SrCa2Zn3 (P4/mmm, no. 123), (110) slab, 5.2 Å thick film by r2SCAN+rVV10 -> calculated energy band gap 0.0 eV
MoCo2Al (Fm-3m) by PET-OMat-S (machine-learned potential) (remark: without LO-TO splitting) -> ω_max(Γ) 309 cm-1
ordered SnS1.5Te0.5 (P3m1, no. 156), neutral sulfur vacancy defect (VS) (site 4 of 6), 48-atom simulation cell, with respect to the elemental phases by vdW-DF2 (remark: doubtful: it includes the strain energy of another functional's geometry) -> formation energy 1.0 eV
BaCu2HfSe4 (I222, no. 23), (001) slab, 8.5 Å thick film by HSE06 -> ionization energy 6.0 eV
Mg4Au5Al (P4/mmm, no. 123) by HSE06 (remark: doubtful: it includes the strain energy of another functional's geometry) -> enthalpy of formation -0.5 eV atom⁻¹
CaCu3 (R-3m, no. 166), (11-20) slab, 4.1 Å thick film by optB88-vdW -> work function φ 3.8 eV
PdCu2 (I4/mmm, no. 139) by r²SCAN -> D(E) averaged from about 0.4 eV below to about 0.4 eV above EF 0.280 states/eV per atom
aluminium thiophosphate (AlPS4) (C2/m, no. 12) by PET-OMat-S+D3(BJ) (machine-learned potential) -> enthalpy of formation -0.7 eV atom⁻¹
TlHgCl3 (Pnma), (010) surface, 6.4 Å film by HISS -> calculated energy band gap 4.7 eV; vs experiment: bulk TlHgCl3 (Pnma): band gap = 2.74 eV (single crystal, 292 K, optical absorption edge)
Mg6NiO8 (Fm-3m, no. 225), neutral lithium in an interstitial position (Li_i), periodic cell with 60 atoms by TASK -> net spin magnetic moment per cell 0.994 Bohr magnetons, largest local magnetic moment (spin contribution) 0.832 Bohr magnetons
Y2Ir4Ge3Si (P-4m2, no. 115) by PBEsol -> D(E) averaged from about 0.4 eV below to about 0.4 eV above EF 0.485 states/eV per atom
Rh2Co3Ni (C2/m, no. 12) by PBEsol -> D(E) averaged from about 0.4 eV below to about 0.4 eV above EF 1.367 states/eV per atom, spin polarization ratio near the Fermi energy -20.82 %, GH 120.8 GPa, VRH Young's modulus 309.9 GPa, largest local magnetic moment (spin contribution) 1.816 Bohr magnetons, Poisson's ratio νH in the Hill approximation 0.283
Nb3WSi2C6 (P3m1, no. 156) by rev-vdW-DF2 -> D(E) averaged from about 0.4 eV below to about 0.4 eV above EF 0.454 states/eV per atom
NaLiTe (P4/nmm, no. 129), (100) slab, 6.7 Å thick film by evGW0@r2SCAN -> calculated energy band gap 4.1 eV
SnGeSSe3 (P21/m) by rVV10 (remark: doubtful: it relaxed to a cell whose proportions differ from the given one's by over 8%) -> cell volume per atom 25 Å³ per atom
ordered AlP0.8As0.2 (Cm, no. 8), neutral fluorine in an interstitial position (F_i), 50-atom simulation cell, with respect to the elemental phases by LDA (remark: doubtful: it includes the strain energy of another functional's geometry) -> formation energy -2.6 eV
Si (P21/m), neutral He interstitial, 36-atom cell, from the pure elements by PET-OMat-S (machine-learned potential) -> formation energy 0.2 eV
Cd3HgZn2S6 (P3m1, no. 156), cadmium-site gallium (GaCd) (site 1 of 3), substitution level 1/12 by HSE06 (remark: doubtful: it includes the strain energy of another functional's geometry) -> energy of substitution 1.0 eV
MoNi5 (F-43m) by WC -> D(E) averaged from about 0.4 eV below to about 0.4 eV above EF 1.007 states/eV per atom
Sr2Pt4PdGa3 (P-4m2, no. 115), gallium-site zinc (ZnGa) (8-fold site), substitution level 1/12 by r2SCAN+SOC -> D(E) averaged from about 0.4 eV below to about 0.4 eV above EF 0.384 states/eV per atom
LiLa2FeO6 (R-3, no. 148) by r²SCAN (remark: not the ground state) -> largest local magnetic moment (spin contribution) 2.461 Bohr magnetons
Pb3Hf2TiO9 (P3m1, no. 156) by DSH -> calculated largest spacing between adjacent energy levels near the Fermi level 4.734 eV, calculated energy gap between occupied and unoccupied states 4.734 eV
W3Si4 (I4/mmm, no. 139), (100) slab, 4.8 Å thick film by r²SCAN -> D(E) averaged from about 0.2 eV below to about 0.2 eV above EF 0.616 states/eV per atom
Ag5Sn (C2/m), (100) surface, 9.5 Å film by r²SCAN -> surface energy σ 0.8 J m-2
SnTe5 (P2/m), (100) surface, 5.5 Å film by PBEsol -> surface energy σ 0.3 J m-2
Ag2Cu3 (P4/nmm, no. 129), silver-site magnesium (MgAg) (13-fold site), substitution level 1/16 by r2SCAN+rVV10 -> energy of substitution -0.5 eV
MgCdZn3Te5 (R3m, no. 160), (11-20) slab, 6.6 Å thick film by PBEsol -> ionization energy 5.3 eV
WMoSeTe3 (Pmn21) by MVS -> effective mass of electrons 0.66 m_0
β-beryllium monoxide by SOGGA11 -> median of the optical transition energies 14.03 eV
Pd6ZnIn5 (C2/m, no. 12), palladium-site lithium (LiPd) (next to 7 In, 6 Pd and 1 Zn), substitution level 1/12 by HSE06 -> D(E) averaged from about 0.4 eV below to about 0.4 eV above EF 0.258 states/eV per atom
VW2GeSi5 (I4mm), (110) surface, 9.0 Å film by r²SCAN -> calculated energy band gap 0.0 eV
Mg3S2Se (Immm, no. 71), (100) slab, 7.4 Å thick film by GW (G₀W₀@PBEsol) -> calculated energy band gap 3.3 eV